Compound & Symmetry & System & Method & Result & measured \\
\hline
2H-YCuO2 & P63/mmc & +0.8% uniaxial strain along [0001] & DD-RSH-CAM & calculated smallest direct gap 5.210 eV & - \\
CdB₂PbO₆ & R-3, #148 & - & r2SCAN & energy of formation -1.90 eV per atom & - \\
In₄AsP₃ & Pm-3m, #221 & under uniaxial strain of -2% in the [110] direction & PBEsol & density of states within about 0.2 eV of the Fermi level 0.552 states/eV per atom; energy relative to the unstrained cell 2.062 meV/atom; uniaxial stress, positive in tension -1.631 GPa & - \\
SnMn₃Ge₂ & P6/mmm, #191 & - & PBEsol & energy of formation -0.14 eV per atom & - \\
SrMoIr & P4/nmm & - & HSE06 & bulk modulus 75 GPa & - \\
LaTlTe₂ & R3m, #160 & - & WC & mean electron mass 0.51 electron masses & - \\
Cu2GeSTe2 & Cm & - & PBEsol & volume 23.2 Å³ per atom & - \\
InWTi₂ & P4/mmm, #123 & - & PET-OMat-S (machine-learned potential) & elastic constant C44 76.39 GPa; Poisson's ratio (Hill average) 0.276; longitudinal speed of sound in a polycrystal 4.913 km/s; transverse speed of sound in a polycrystal 2.735 km/s; elastic Debye temperature 347.7 K & - \\
PtSbTe & Pmn2₁, #31 & - & PBEsol & resistivity at 300 K 31.2 μΩ cm & - \\
GeSi₁₃ & R3m, #160 & - & PET-OMat-S (machine-learned potential) & volume 20.6 Å³ per atom & - \\
Y2CoPtB & P4/mmm & - & PBEsol & density of states within about 0.4 eV of the Fermi level 0.662 states/eV per atom; highest zone-centre vibration of the computed cell 868.6 cm⁻¹ & - \\
MgB₂GeN₄ & I-42m, #121 & under uniaxial strain of +2.4% in the [100] direction & TASK & calculated band gap 4.23 eV & - \\
AuAg & P-3m1 & - & PET-OMat-S (machine-learned potential) & energy of formation -0.03 eV per atom & Ag0.5Au0.5 (alloy, Fm-3m): formation enthalpy = -0.95 kcal/mol (solid solution) \\
GaTe & R-3m & -0.75% uniaxial strain along [11-20] & r2SCAN+D3(BJ) & lowest optical phonon at the zone centre (negative if imaginary) 48.56 cm⁻¹ & - \\
HfN & P6₃/mmc, #194 & - & PBEsol & resistivity at 300 K 13.5 μΩ cm & HfN (fcc, Fm-3m): resistivity = 33 μΩ cm \\
InZnPdTi & F-43m, #216 & - & PBEsol & volume 16.1 Å³ per atom & - \\
Sr2NCl & R-3m & - & PET-OMat-S+D3(BJ) (machine-learned potential) & volume 22.7 Å³ per atom & volume = 22.81 Å³/atom (diffraction) \\
Sb₅AsP₆ & P31m, #157 & - & r2SCAN+D3(BJ) & volume 26.8 Å³ per atom & - \\
Ca₂RbCsAsSb & P4mm, #99 & - & HSE06 & calculated band gap 2.13 eV & - \\
α-Ti & P6₃/mmc, #194 & - & LDA & volume 16.1 Å³ per atom & volume = 17.64 Å³/atom (diffraction) \\
Zn₂CdMgS₄ & Amm2, #38 & - & LDA & hole mass (harmonic mean over directions) 0.461 m_e & - \\
ZnZr & Pnma, #62 & - & r2SCAN+SOC & volume 18.6 Å³ per atom & ZnZr (Pm-3m): volume = 18.56 Å³/atom (diffraction) \\
PdPtHfMg & F-43m, #216 & - & r2SCAN+D3(BJ)-ATM & density of states within about 0.2 eV of the Fermi level 0.489 states/eV per atom; mean Fermi velocity 6.581 10⁵ m/s & - \\
InAl4NAs4 & Imm2 & - & r2SCAN & calculated smallest direct gap 1.042 eV & - \\
Cd2HgZn3Se6 & P3m1 & - & HSE06 & mean electron mass 0.10 electron masses & - \\
GeInSbSe & P3m1, #156 & - & r2SCAN+D3(BJ) & lowest optical phonon at the zone centre (negative if imaginary) 42.47 cm⁻¹ & - \\
CuMgF₄ & P2₁/c, #14 & - & AM05+SOC & net moment 0.17 μB per atom & - \\
LuBa₂PO₆ & Fm-3m, #225 & -0.8% (001) biaxial strain & PBEsol & volume 12.3 Å³ per atom & - \\
Pt₂Zr₂GeSi & R3m, #160 & - & PBEsol & energy of formation -1.05 eV per atom & - \\
BeCd3TeS3 & R3m & - & GAM & mean electron mass 0.17 electron masses & - \\
Sn₄SSe₇ & P3m1, #156 & - & optB86b-vdW & mean electron mass 0.32 electron masses & - \\
AuSr₂N & R3m, #160 & - & r2SCAN & mean electron mass 0.25 electron masses & - \\